First-principles data

* Tl4HoTm3S8 in R-3m, #166: r2SCAN+rVV10 shifted to the HSE06 gap long-wavelength index of refraction 2.59, high-frequency dielectric constant ε∞ 6.71, refractive index at a wavelength of 589 nm 2.76, birefringence in the long-wavelength limit 0.095, 589 nm birefringence 0.118, direct optical absorption onset E_onset at 1 μm⁻¹ 3.33 eV
* Na3GdCl6 in R3, #146: r2SCAN+rVV10 shifted to the HSE06 gap long-wavelength index of refraction 1.60, high-frequency dielectric constant ε∞ 2.56, refractive index at a wavelength of 589 nm 1.62, birefringence in the long-wavelength limit 0.002, 589 nm birefringence 0.002, Abbe number 56
* MnP3O9 in Pccn, #56: r2SCAN+U shifted to the HSE06 gap long-wavelength index of refraction 1.65, high-frequency dielectric constant ε∞ 2.73, refractive index at a wavelength of 589 nm 1.68, birefringence in the long-wavelength limit 0.083, 589 nm birefringence 0.093, Abbe number 25
* (CH6N3)(BF4) in R3m: r2SCAN+rVV10 shifted to the HSE06 gap long-wavelength index of refraction 1.48, high-frequency dielectric constant ε∞ 2.18, refractive index at a wavelength of 589 nm 1.49, birefringence in the long-wavelength limit 0.138, 589 nm birefringence 0.145, Abbe number 67 [expt.: size of the birefringence = 0.113 (at 1014 nm, optically negative, refractive indices measured on a crystal wedge)]
* C17H20O3 in P-1, #2: r2SCAN+rVV10 shifted to the HSE06 gap long-wavelength index of refraction 1.69, high-frequency dielectric constant ε∞ 2.86, refractive index at a wavelength of 589 nm 1.72, birefringence in the long-wavelength limit 0.237, 589 nm birefringence 0.272, Abbe number 30
* Na3PrTm2S6 in C2/m, #12: r2SCAN shifted to the HSE06 gap long-wavelength index of refraction 2.22, high-frequency dielectric constant ε∞ 4.91, refractive index at a wavelength of 589 nm 2.32, birefringence in the long-wavelength limit 0.119, 589 nm birefringence 0.147, Abbe number 15
* C13H9Fe2NO6S in P-1, #2: r2SCAN+rVV10 shifted to the HSE06 gap long-wavelength index of refraction 1.93, high-frequency dielectric constant ε∞ 3.71, refractive index at a wavelength of 589 nm 2.02, birefringence in the long-wavelength limit 0.163, 589 nm birefringence 0.230, Abbe number 12
* KNpSnCl6 in P-31c, #163: r2SCAN+rVV10 shifted to the HSE06 gap long-wavelength index of refraction 1.75, high-frequency dielectric constant ε∞ 3.06, refractive index at a wavelength of 589 nm 1.78, birefringence in the long-wavelength limit 0.072, 589 nm birefringence 0.082, Abbe number 32
* K2NiF4-type Ba2PbO4: r2SCAN shifted to the HSE06 gap long-wavelength index of refraction 2.09, high-frequency dielectric constant ε∞ 4.36, refractive index at a wavelength of 589 nm 2.17, birefringence in the long-wavelength limit 0.084, 589 nm birefringence 0.102, direct optical absorption onset E_onset at 1 μm⁻¹ 3.13 eV
* HfP2S7 in Fddd: r2SCAN+rVV10 shifted to the HSE06 gap long-wavelength index of refraction 2.39, high-frequency dielectric constant ε∞ 5.74, refractive index at a wavelength of 589 nm 2.53, birefringence in the long-wavelength limit 0.200, 589 nm birefringence 0.251, Abbe number 12
* C10H7Br2NO2 in P-1, #2: r2SCAN+rVV10 shifted to the HSE06 gap long-wavelength index of refraction 1.85, high-frequency dielectric constant ε∞ 3.43, refractive index at a wavelength of 589 nm 1.91, birefringence in the long-wavelength limit 0.496, 589 nm birefringence 0.569, Abbe number 18
* PdO2 in P-3m1: r2SCAN+rVV10 shifted to the HSE06 gap long-wavelength index of refraction 3.00, high-frequency dielectric constant ε∞ 9.01, refractive index at a wavelength of 589 nm 3.32, birefringence in the long-wavelength limit 0.691, 589 nm birefringence 0.790, direct optical absorption onset E_onset at 1 μm⁻¹ 2.88 eV
* PbZnBr4 in I41/amd, #141: r2SCAN+rVV10 shifted to the HSE06 gap long-wavelength index of refraction 2.07, high-frequency dielectric constant ε∞ 4.31, refractive index at a wavelength of 589 nm 2.17, birefringence in the long-wavelength limit 0.013, 589 nm birefringence 0.003, Abbe number 15
* Ca2MgWN4 in Pmn21, #31: r2SCAN shifted to the HSE06 gap long-wavelength index of refraction 2.21, high-frequency dielectric constant ε∞ 4.89, refractive index at a wavelength of 589 nm 2.30, birefringence in the long-wavelength limit 0.022, 589 nm birefringence 0.031, Abbe number 20
* C10H8BrNO3 in P21, #4: r2SCAN+rVV10 shifted to the HSE06 gap long-wavelength index of refraction 1.83, high-frequency dielectric constant ε∞ 3.35, refractive index at a wavelength of 589 nm 1.89, birefringence in the long-wavelength limit 0.435, 589 nm birefringence 0.510, Abbe number 17
* Tl2GdP2S7 in C2/m, #12: r2SCAN+rVV10 shifted to the HSE06 gap long-wavelength index of refraction 2.42, high-frequency dielectric constant ε∞ 5.84, refractive index at a wavelength of 589 nm 2.54, birefringence in the long-wavelength limit 0.115, 589 nm birefringence 0.129, Abbe number 15
* Na3CeY3Se8 in R-3m, #166: r2SCAN+rVV10 shifted to the HSE06 gap long-wavelength index of refraction 2.38, high-frequency dielectric constant ε∞ 5.66, refractive index at a wavelength of 589 nm 2.62, birefringence in the long-wavelength limit 0.196, 589 nm birefringence 0.317, direct optical absorption onset E_onset at 1 μm⁻¹ 2.36 eV
* Cs3NaSe2 in Ibam: r2SCAN+rVV10 shifted to the HSE06 gap long-wavelength index of refraction 1.96, high-frequency dielectric constant ε∞ 3.86, refractive index at a wavelength of 589 nm 2.07, birefringence in the long-wavelength limit 0.047, 589 nm birefringence 0.071, Abbe number 11
* Lu2GeO5 in P21/c, #14: r2SCAN shifted to the HSE06 gap long-wavelength index of refraction 1.88, high-frequency dielectric constant ε∞ 3.54, refractive index at a wavelength of 589 nm 1.91, birefringence in the long-wavelength limit 0.047, 589 nm birefringence 0.049, Abbe number 52
* NaUCl5 in C2/c, #15: r2SCAN+U shifted to the HSE06 gap long-wavelength index of refraction 1.68, high-frequency dielectric constant ε∞ 2.84, refractive index at a wavelength of 589 nm 1.71, birefringence in the long-wavelength limit 0.068, 589 nm birefringence 0.075, Abbe number 31
* C28H18N4O8Zn2 in P-1, #2: r2SCAN+rVV10 shifted to the HSE06 gap long-wavelength index of refraction 1.79, high-frequency dielectric constant ε∞ 3.20, refractive index at a wavelength of 589 nm 1.84, birefringence in the long-wavelength limit 0.289, 589 nm birefringence 0.320, Abbe number 21
* Ca2Mg2PuN4 in C2/m: r2SCAN shifted to the HSE06 gap long-wavelength index of refraction 2.56, high-frequency dielectric constant ε∞ 6.53, refractive index at a wavelength of 589 nm 2.77, birefringence in the long-wavelength limit 0.404, 589 nm birefringence 0.533, direct optical absorption onset E_onset at 1 μm⁻¹ 1.63 eV
* Mn(SO4)Cl in C2/c: r2SCAN+U shifted to the HSE06 gap long-wavelength index of refraction 1.92, high-frequency dielectric constant ε∞ 3.70, refractive index at a wavelength of 589 nm 2.04, birefringence in the long-wavelength limit 0.376, 589 nm birefringence 0.504, direct optical absorption onset E_onset at 1 μm⁻¹ 2.66 eV
* Na4SmDy3S8 in R-3m, #166: r2SCAN shifted to the HSE06 gap long-wavelength index of refraction 2.22, high-frequency dielectric constant ε∞ 4.95, refractive index at a wavelength of 589 nm 2.33, birefringence in the long-wavelength limit 0.118, 589 nm birefringence 0.147, Abbe number 15
* HgMnGa4S8 in P-4: r2SCAN shifted to the HSE06 gap long-wavelength index of refraction 2.35, high-frequency dielectric constant ε∞ 5.53, refractive index at a wavelength of 589 nm 2.47, birefringence in the long-wavelength limit 0.027, 589 nm birefringence 0.031, Abbe number 14
* TlAg3TiTe4 in P-43m, #215: r2SCAN shifted to the HSE06 gap + spin-orbit coupling long-wavelength index of refraction 2.85, high-frequency dielectric constant ε∞ 8.11, refractive index at a wavelength of 589 nm 3.63, direct optical absorption onset E_onset at 1 μm⁻¹ 2.08 eV, theoretical onset–gap separation (E_onset − E_gap) 0.38 eV, direct optical absorption onset E_onset at 10 μm⁻¹ 2.32 eV
* Mo2(PO4)3 in P1, #1: r2SCAN+U shifted to the HSE06 gap long-wavelength index of refraction 2.06, high-frequency dielectric constant ε∞ 4.24, refractive index at a wavelength of 589 nm 1.73, birefringence in the long-wavelength limit 0.113, 589 nm birefringence 0.232, direct optical absorption onset E_onset at 1 μm⁻¹ 1.27 eV
* Li2SiSeS2 in Cmc21, #36: r2SCAN shifted to the HSE06 gap long-wavelength index of refraction 2.11, high-frequency dielectric constant ε∞ 4.45, refractive index at a wavelength of 589 nm 2.18, birefringence in the long-wavelength limit 0.069, 589 nm birefringence 0.086, Abbe number 21
* La2TiP2N6 in R-3m, #166: r2SCAN shifted to the HSE06 gap long-wavelength index of refraction 2.72, high-frequency dielectric constant ε∞ 7.42, refractive index at a wavelength of 589 nm 2.93, birefringence in the long-wavelength limit 0.148, 589 nm birefringence 0.132, direct optical absorption onset E_onset at 1 μm⁻¹ 2.57 eV
* double perovskite La2NiTiO6: r2SCAN+U shifted to the HSE06 gap long-wavelength index of refraction 2.19, high-frequency dielectric constant ε∞ 4.79, refractive index at a wavelength of 589 nm 2.25, birefringence in the long-wavelength limit 0.023, 589 nm birefringence 0.024, Abbe number 29
* Rb2YAcO4 in P2/m, #10: r2SCAN shifted to the HSE06 gap long-wavelength index of refraction 1.83, high-frequency dielectric constant ε∞ 3.36, refractive index at a wavelength of 589 nm 1.86, birefringence in the long-wavelength limit 0.064, 589 nm birefringence 0.070, Abbe number 38
* Bi2B8O15 in P-1, #2: r2SCAN shifted to the HSE06 gap long-wavelength index of refraction 1.72, high-frequency dielectric constant ε∞ 2.94, refractive index at a wavelength of 589 nm 1.74, birefringence in the long-wavelength limit 0.098, 589 nm birefringence 0.103, Abbe number 44